First-principles data

Q: What does PET-MAD-S 1.6 (machine-learned potential) give for ScHfCu₄ (space group No. 123)?
A: The shear modulus (VRH average) is 40.14 GPa, the polycrystalline Young's modulus (Hill) is 108.1 GPa, the elastic constant C11 is 135.5 GPa, the elastic constant C12 is 108.0 GPa, the elastic constant C13 is 96.67 GPa and the elastic constant C33 is 186.5 GPa.

Q: What does PET-OMat-S (machine-learned potential) give for In₄Al₃As₂Bi₅ (space group No. 160)?
A: The bulk modulus is 37 GPa.

Task: estimate the PBEsol+DMFT result for Co₄Ti₃Ni (space group No. 229).
Answer: largest lasting magnetic moment of any d shell in the paramagnetic regime 0.277 Bohr magnetons, largest instantaneous d-shell moment m_inst 1.616 Bohr magnetons and effective mass enhancement 1.590

Q: What does PBEsol give for SnSi₅ (space group No. 44) (remark: doubtful: the gap is so narrow that the bands may be inverted)?
A: The electron band mass is 0.26 m₀.

Q: What does r²SCAN+D3(BJ) give for ZrTiTe₄ (space group No. 10)?
A: The V/N is 28.9 Å3/atom.

Task: estimate the sX-LDA result for scandium oxysulphide (space group No. 164) (biaxial ε∥ = +1.5%, (0001) plane).
Answer: calculated minimum direct band gap 3.565 eV

Task: estimate the r2SCAN result for WRu (space group No. 65) (same cell size and shape as TaRu).
Answer: mean NN distance 2.652 Å and average of the 14 shortest interatomic distances from the W site 2.939 Å

Task: estimate the PBEsol result for copper indium selenide (space group No. 115) (remark: without LO-TO splitting).
Answer: ω_max(Γ) 207 cm-1
In experiments on CuInSe2 (I-42d), the highest zone-centre phonon is 212 cm⁻¹ (unpolarised far-infrared reflectivity).